{"formula": "wurtzite CuCl", "case": "-1% biaxial strain in the (0001) plane", "xc": "PBE", "strain energy per atom [meV per atom]": 0.952, "mean in-plane stress (negative in compression) [GPa]": -0.596}
{"formula": "CdZnSSe", "sg": "P3m1, no. 156", "case": "+2.4% biaxial strain in the (0001) plane, other dimensions held", "xc": "SevenNet-0 (machine-learned potential)", "strain energy per atom [meV per atom]": 10.05, "mean in-plane stress (negative in compression) [GPa]": 2.553}
{"formula": "inverse perovskite Sc₃InC", "xc": "SCAN", "cell volume per atom [Å3/atom]": 18.6}
{"formula": "PbAsO₃", "sg": "Fm3̄m, no. 225", "xc": "PBEsol", "cell volume per atom [Å3/atom]": 12.4}
{"formula": "ZrSnO4", "sg": "Pc", "xc": "PET-OMat-S (machine-learned potential)", "cell volume per atom [Å3/atom]": 12.2}
{"formula": "LiCrMn₃O₈", "sg": "P1̄, no. 2", "xc": "PBEsol", "E_form [eV atom⁻¹]": -1.85}
{"formula": "TaVSe₅", "sg": "Pm, no. 6", "xc": "PBEsol", "shortest Se–neighbor distance in the first coordination shell [angstrom]": 2.344, "longest Se–neighbour distance in the first coordination sphere [angstrom]": 2.513}
{"formula": "Au₃Ag₃Sn₂", "sg": "Pmm2, no. 25", "case": "at 5 GPa", "xc": "revPBE", "density of states N(E) averaged over approximately E_F ± 0.2 eV [states/eV per atom]": 0.298}
{"formula": "NbTaV₂O₈", "sg": "Pm, no. 6", "case": "+0.5% biaxial strain in the (001) plane", "xc": "PBE", "cell volume per atom [Å3/atom]": 11.4}
{"formula": "Sr₂TiSnO₆", "sg": "P4/mmm, no. 123", "xc": "PBE", "remark": "doubtful", "electron band mass [m0]": 0.68}
{"formula": "YLuSi₂O₇", "sg": "C2, no. 5", "case": "at 6 GPa", "xc": "PBEsol", "remark": "without LO-TO splitting", "top zone-centre optical mode [1/cm]": 1094}
{"formula": "Hg₂BiBr", "sg": "R3m, no. 160", "xc": "PET-MAD-S 1.6 (machine-learned potential)", "cell volume per atom [Å3/atom]": 36.8}
{"formula": "NbSe₂", "case": "free-standing 2D crystal, +1% uniaxial strain in its plane, at right angles to a shortest lattice vector", "xc": "optB88-vdW", "theoretical VBM–CBM gap [eV]": 0.00}
{"formula": "Ba₃HfTi₂O₉", "sg": "Pmm2, no. 25", "case": "+0.8% uniaxial strain along [010]", "xc": "SevenNet-0 (machine-learned potential)", "cell volume per atom [Å3/atom]": 14.0}
{"formula": "cubic perovskite CaSnO₃", "xc": "LDA", "E_form [eV atom⁻¹]": -2.41}
{"formula": "Ta4WMo3N8", "sg": "C2/m", "case": "+2.25% biaxial strain in the (010) plane", "xc": "r2SCAN", "remark": "doubtful", "strain energy per atom [meV per atom]": 21.71}
{"formula": "HfVN₂", "sg": "P6̄m2, no. 187", "xc": "PET-OMat-S (machine-learned potential)", "elastic modulus C44 [GPa]": 162.0, "ν_VRH": 0.219, "polycrystalline P-wave velocity [km/s]": 7.251, "transverse elastic wave velocity in the polycrystal [km/s]": 4.351, "Debye temperature from elastic constants [K]": 661.0}
{"formula": "Al₂HgSn", "sg": "Cm, no. 8", "xc": "vdW-DF2", "remark": "doubtful: it includes the strain energy of another functional's geometry", "E_form [eV atom⁻¹]": 0.26}
{"formula": "GaAlNAs", "sg": "P-6m2", "xc": "PET-OMAD-S (machine-learned potential)", "cell volume per atom [Å3/atom]": 16.7}
{"formula": "TiPtSTe₃", "case": "free-standing 2D crystal, -0.75% biaxial strain in its plane", "xc": "PBE", "remark": "doubtful", "work function [eV]": 4.39}
{"formula": "ZrSi2-type TiGe₂", "xc": "r2SCAN", "cell volume per atom [Å3/atom]": 16.1, "experiment": "TiGe2 (Fddd): volume 15.97 Å³/atom (diffraction)"}
{"formula": "SnGeSi₂O₈", "sg": "Imm2, no. 44", "xc": "HSE06", "theoretical VBM–CBM gap [eV]": 4.59}
{"formula": "ordered Ta₀.₅Nb₀.₅Co₃", "sg": "P4/mmm, no. 123", "case": "at 8 GPa", "xc": "PBE", "theoretical VBM–CBM gap [eV]": 0.00}
{"formula": "Ti2Si3C5", "sg": "R3m", "case": "+2.4% biaxial strain in the (0001) plane, other dimensions held", "xc": "r2SCAN", "direction-averaged hole mass m_h (harmonic mean) [m0]": 2.114, "strain energy per atom [meV per atom]": 18.93, "mean in-plane stress (negative in compression) [GPa]": 10.65}